[r²SCAN] In3Si23 (space group No. 223): bulk modulus = 87 GPa
[r²SCAN+rVV10] Cu2U3O8(CO3)2(OH)2·4H2O (space group P-1): bulk modulus = 48 GPa
[r²SCAN] ordered CuIn0.5Ga0.5Se2 (space group No. 121): bulk modulus = 66 GPa
[r²SCAN] UOTe (uranium oxytelluride) (space group No. 129): bulk modulus = 63 GPa
[r²SCAN] Sr2NiP2 (space group No. 12): bulk modulus = 65 GPa
[r²SCAN] AgGe2BO6 (space group No. 15): bulk modulus = 75 GPa
[r²SCAN] TiNb2Zn (space group No. 99): bulk modulus = 133 GPa
[r²SCAN] Ni6GaGe (space group No. 225): bulk modulus = 209 GPa
[r²SCAN] Sc2GeSe (space group No. 59): bulk modulus = 80 GPa
[r²SCAN] Co8Ni (space group No. 139): bulk modulus = 205 GPa
[r²SCAN+rVV10] C4H17B11 (space group No. 11): bulk modulus = 10 GPa
[r²SCAN+rVV10] C12H12CuN2O6S (space group No. 15): bulk modulus = 21 GPa
[r²SCAN] SrAg4Sb2 (space group No. 166): bulk modulus = 57 GPa
[r²SCAN] Ta5Nb4Au (space group No. 123): bulk modulus = 193 GPa
[r²SCAN] MgS (space group F-43m): bulk modulus = 60 GPa; vs measured: MgS (Fm-3m): bulk modulus 78.9 GPa (powder, high-pressure equation of state)
[r²SCAN] TiPd5 (space group No. 65): bulk modulus = 188 GPa